Computed values

| compound | space group | case | method | remark | result | measured |
|---|---|---|---|---|---|---|
| SnZrBa2O6 | Fm-3m | (001) in-plane biaxial strain of -1% | DFT (PBE) | - | volume 14.7 Å³/atom | - |
| Al4NP2As | R3m | - | DFT (PBE) | - | energy of formation -0.55 eV/atom | - |
| Cu4As2S | P4/mmm | - | DFT-LDA | - | calculated band gap 0.00 eV | - |
| Sn5S8Se2 | P-3m1 | P-3m1 ordered phase, 20% dissimilar pairs | PBE+D3(BJ) | - | volume 23.0 Å³/atom | - |
| cubic ZrN | - | - | DFT (PBEsol) | - | volume 11.9 Å³/atom | volume = 11.99 Å³/atom (diffraction) |
| hexagonal ZnS | - | (0001) in-plane biaxial strain of -0.8% | Stillinger-Weber (force field) | - | energy relative to the unstrained cell 0.893 meV/atom; mean in-plane stress, positive in tension -0.948 GPa | - |
| δ3-MoN | - | (0001) in-plane biaxial strain of -1% | DFT (PBEsol) | - | volume 9.7 Å³/atom | unstrained MoN (P63mc): volume = 10.01 Å³/atom (diffraction) |
| Li2TbFe9 | R-3m | - | DFT (PBE) | - | lattice constant a 4.898 Å; lattice constant c 23.49 Å | - |
| L12 Tl3La | Pm-3m | - | r2SCAN meta-GGA | - | density of states within about 0.2 eV of the Fermi level 0.547 states/eV per atom; mean Fermi velocity 6.200 10⁵ m/s | - |
| PdRuGeSi | P4mm | - | DFT (PBE) | - | calculated band gap 0.00 eV | - |
| ErCo6Al6 | Immm | - | DFT (PBE) | - | energy of formation -0.44 eV/atom | - |
| SnSiC2 | P6_3mc | [1-100]–[0001] shear strain: +3% | GW (G0W0 from PBE) | - | calculated band gap 1.68 eV | - |
| AsNbO4 | Cmmm | - | PW91 | doubtful: it includes the strain energy of another functional's geometry | energy of formation -1.89 eV/atom | - |
| ZnCdSSe | Amm2 | - | rev-vdW-DF2 | - | density of states within about 0.2 eV of the Fermi level 0.219 states/eV per atom; mean Fermi velocity 3.977 10⁵ m/s | - |
| TaNb2N3 | P-3m1 | at 10 GPa | DFT-LDA | - | density of states within about 0.2 eV of the Fermi level 0.435 states/eV per atom | - |
| Cd2I3Cl | R-3m | - | vdW-DF-cx | - | mean electron mass 0.42 m_e | - |
| cubic perovskite YAlO3 | Pm-3m | - | DFT (PBEsol) | - | elastic constant C44 151.4 GPa | - |
| MnMgTe2 | P3m1 | - | DFT (PBEsol) | not the ground state; without LO-TO splitting | top optical phonon 248 cm-1 | - |
| Fe4SbP10 | R3m | - | DFT (PBE) | - | volume 16.8 Å³/atom | - |
| PtFe2CrTi4 | R3m | keeping the Ti4CrFe2Ni lattice | DFT (PBE) | - | mean distance to the nearest neighbour 2.490 Å; mean distance from the Pt site to its 14 nearest neighbours 2.782 Å | - |
| B5N3As2 | R3m | - | DFT-LDA | - | density of states within about 0.2 eV of the Fermi level 0.081 states/eV per atom | - |
| Sc6SSe4Te4 | - | nanosheet | r2SCAN meta-GGA | doubtful | mean electron mass 0.59 m_e | - |
| ZnCdLi2P2 | R3m | (0001) in-plane biaxial strain of -1% | DFT (PBEsol) | - | volume 16.6 Å³/atom | - |
| Ta2SiSe2 | - | nanosheet | PBE+rVV10L | - | calculated band gap 0.00 eV | - |
| Ni2Al3 | R-3m | (11-20) in-plane biaxial strain of +1% | EAM (force field) | - | volume 14.6 Å³/atom | - |
| AlGaO3 | R3c | (0001) in-plane biaxial strain of -3% | DFT (PBE) | doubtful | strain normal to the (0001) plane 1.850 % | - |
| CdZn4S5 | P3m1 | -1% biaxial strain in the (0001) plane | Stillinger-Weber (force field) | - | volume 20.5 Å³/atom | - |
| SnSi3 | R-3m | keeping the GeSi3 lattice | r2SCAN meta-GGA | - | calculated band gap 0.00 eV | - |
| CSi3 | R3 | - | DFT (PBEsol) | - | density 2.755 g/cm³; mean distance to the nearest neighbour 1.943 Å; lattice constant a 5.941 Å; lattice constant c 17.08 Å; mean distance from the C site to its 4 nearest neighbours 1.909 Å | - |
| NbRu | P4/mmm | - | DFT (PBEsol) | - | lowest optical phonon at the zone centre (negative if imaginary) 135.4 cm⁻¹ | - |
| C5Si | P3m1 | - | DFT (PBE) | - | mean electron mass 0.43 m_e | - |
| Zn5Hg2STe6 | R3m | - | SevenNet-0+D3(BJ) (machine-learned potential) | - | elastic constant C44 8.62 GPa | - |